First-principles data

CdAlSbSe in R3m, No. 160 by r2SCAN (remark: without LO-TO splitting) → maximum zone-center phonon frequency (no LO-TO splitting) 341 cm⁻¹
Ni$_3$SnN in Pm$\bar{3}$m, No. 221, -3% equibiaxial strain in (111) by HISS (remark: doubtful: the k-mesh, or the interpolation on it, may be too coarse; without LO-TO splitting) → maximum zone-center phonon frequency (no LO-TO splitting) 582 cm⁻¹
NbNiPt in C2/c, No. 15, +3% equibiaxial strain in (001) by PBEsol (remark: without LO-TO splitting) → maximum zone-center phonon frequency (no LO-TO splitting) 274 cm⁻¹
HfMoSe2Te2 in No. 187 by rVV10 (remark: without LO-TO splitting) → maximum zone-center phonon frequency (no LO-TO splitting) 297 cm⁻¹
Cs2TiSe3 in Cmcm, -1% biaxial strain in the (010) plane by PBEsol (remark: without LO-TO splitting) → maximum zone-center phonon frequency (no LO-TO splitting) 351 cm⁻¹
Sn$_5$Ge$_4$Si in R3m, No. 160 by PBEsol (remark: without LO-TO splitting) → maximum zone-center phonon frequency (no LO-TO splitting) 331 cm⁻¹
SrCu$_2$Te$_2$ in I4/mmm, No. 139, ε_[100] = -2.4%, uniaxial by HSE12s+SOC (remark: without LO-TO splitting) → maximum zone-center phonon frequency (no LO-TO splitting) 138 cm⁻¹
Sc$_3$AlN in Cmmm, No. 65 by MACE-MPA-0 (machine-learned potential) (remark: without LO-TO splitting) → maximum zone-center phonon frequency (no LO-TO splitting) 442 cm⁻¹
HgGa$_4$P$_4$Se in R3m, No. 160, +1.5% equibiaxial strain in (0001) by PET-MAD-S 1.6 (machine-learned potential) (remark: without LO-TO splitting) → maximum zone-center phonon frequency (no LO-TO splitting) 371 cm⁻¹
phosphorus trifluoride (PF$_3$) in Ama2, No. 40, under 1 GPa pressure by rVV10 (remark: without LO-TO splitting) → maximum zone-center phonon frequency (no LO-TO splitting) 775 cm⁻¹
CaZnIn$_5$ in P4/mmm, No. 123 by PET-MAD-S 1.6 (machine-learned potential) (remark: without LO-TO splitting) → maximum zone-center phonon frequency (no LO-TO splitting) 179 cm⁻¹
Pb3Sn3S2Se4 in P-3m1, +1.5% uniaxial strain along [1-100] by r2SCAN (remark: without LO-TO splitting) → maximum zone-center phonon frequency (no LO-TO splitting) 226 cm⁻¹
ScAu2Sn in I4/mmm by PET-OMAD-S (machine-learned potential) (remark: doubtful; without LO-TO splitting) → maximum zone-center phonon frequency (no LO-TO splitting) 167 cm⁻¹
double perovskite strontium aluminum tantalate in Fm$\bar{3}$m, No. 225, ε_[001] = +2.4%, uniaxial by HSE06 (remark: without LO-TO splitting) → maximum zone-center phonon frequency (no LO-TO splitting) 873 cm⁻¹
Mo$_2$AuC in R3m, No. 160 by PBEsol (remark: without LO-TO splitting) → maximum zone-center phonon frequency (no LO-TO splitting) 646 cm⁻¹
MgYCuZn in F$\bar{4}$3m, No. 216 by PBEsol (remark: without LO-TO splitting) → maximum zone-center phonon frequency (no LO-TO splitting) 232 cm⁻¹
ilmenite-type sodium manganese trichloride, +1.5% equibiaxial strain in (11$\bar{2}$0) by PBEsol (remark: without LO-TO splitting) → maximum zone-center phonon frequency (no LO-TO splitting) 237 cm⁻¹
B19 MoRh in Pmma, No. 51 by PBEsol (remark: without LO-TO splitting) → maximum zone-center phonon frequency (no LO-TO splitting) 225 cm⁻¹
lithium platinate (Li$_2$PtO$_3$) in C2/m, No. 12, under 5 GPa pressure by r2SCAN (remark: without LO-TO splitting) → maximum zone-center phonon frequency (no LO-TO splitting) 624 cm⁻¹
PbCdSn2Se4 in P2/m, +0.75% uniaxial strain along [100] by PBEsol (remark: without LO-TO splitting) → maximum zone-center phonon frequency (no LO-TO splitting) 152 cm⁻¹
Zr$_3$Sn in P6$_3$/mmc, No. 194 by HSE06 (remark: without LO-TO splitting) → maximum zone-center phonon frequency (no LO-TO splitting) 208 cm⁻¹
Zn$_4$Sn$_2$TeSe$_5$ in C2/m, No. 12 by r2SCAN (remark: without LO-TO splitting) → maximum zone-center phonon frequency (no LO-TO splitting) 175 cm⁻¹
LuCoIrGe2 in I-4m2, -0.75% biaxial strain in the (001) plane by PET-OMat-S (machine-learned potential) (remark: without LO-TO splitting) → maximum zone-center phonon frequency (no LO-TO splitting) 299 cm⁻¹
calcium oxide (CaO) in P4$_2$/mnm, No. 136 by SevenNet-0 (machine-learned potential) (remark: without LO-TO splitting) → maximum zone-center phonon frequency (no LO-TO splitting) 469 cm⁻¹; vs experiment: CaO (Fm-3m): highest zone-centre phonon 295 cm⁻¹ (infrared dielectric response)
Hf$_3$ZrSn$_2$C$_2$ in P3m1, No. 156 by MACE-MPA-0 (machine-learned potential) (remark: without LO-TO splitting) → maximum zone-center phonon frequency (no LO-TO splitting) 465 cm⁻¹
TaAu$_2$ in P6/mmm, No. 191 by PBEsol+SOC (remark: without LO-TO splitting) → maximum zone-center phonon frequency (no LO-TO splitting) 182 cm⁻¹
Sr$_2$K$_2$NiO$_2$Se$_2$ in I4/mmm, No. 139 by r2SCAN (remark: doubtful; without LO-TO splitting) → maximum zone-center phonon frequency (no LO-TO splitting) 377 cm⁻¹
Ga$_2$SnSi$_3$O$_{11}$ in P1, No. 1 by HSE06+D3(BJ) (remark: without LO-TO splitting) → maximum zone-center phonon frequency (no LO-TO splitting) 1118 cm⁻¹
Sr$_2$NbO$_4$ in I4/mmm, No. 139, under 20 GPa pressure by r2SCAN (remark: without LO-TO splitting) → maximum zone-center phonon frequency (no LO-TO splitting) 792 cm⁻¹
Fe$_2$CoPtNi$_2$ in P4mm, No. 99, -2.4% equibiaxial strain in (110) by r2SCAN (remark: without LO-TO splitting) → maximum zone-center phonon frequency (no LO-TO splitting) 289 cm⁻¹
MoAlSi in Fdd2 by HSE06 (remark: without LO-TO splitting) → maximum zone-center phonon frequency (no LO-TO splitting) 457 cm⁻¹
WHfS$_3$Se in P3m1, No. 156 by r2SCAN+rVV10 (remark: without LO-TO splitting) → maximum zone-center phonon frequency (no LO-TO splitting) 354 cm⁻¹